First-principles data

| formula | space group | case | theory | result | measured |
|---|---|---|---|---|---|
| trigonal BaSi2 | - | uniaxially strained by -1.2% along [0001] | r2SCAN | lattice parameter along the a axis 4.065 Å; lattice constant c 5.313 Å; D_calc 4.225 g/cm³; mean nearest-neighbour (NN) spacing 2.727 Å; minimum first-shell distance around Ba 3.304 Å; largest Ba–ligand distance in the first coordination shell 3.304 Å | BaSi2 (high-pressure form, EuGe2 type, P-3m1): density = 4.26 g/cm³; unstrained BaSi2 (P-3m1): a = 4.061, c = 5.293 Å (polycrystal, powder XRD) |
| Ga2NAs | R3m, no. 160 | at a pressure of 6 GPa | r2SCAN | lattice parameter along the a axis 3.521 Å; lattice constant c 17.72 Å; D_calc 5.979 g/cm³; mean nearest-neighbour (NN) spacing 2.062 Å; minimum first-shell distance around As 2.300 Å; largest As–ligand distance in the first coordination shell 2.396 Å | - |